Simulation summary

1. hexagonal BaZnGe (space group P6_3/mmc): DFT-r2SCAN volume 28 Å³ per atom; vs measured: volume 27.68 Å³/atom (diffraction)
2. orthorhombic CuBe2GaTe4(110) surface (space group Pmn2_1): r2SCAN+rVV10 surface energy 0.4 J/m²
3. tetragonal LiAgCdSiS4(112) surface (space group I-4): r2SCAN+rVV10 surface energy 0.7 J/m²
4. monoclinic InOF (space group P2_1/c): r2SCAN+rVV10 formation energy -2.2 eV per atom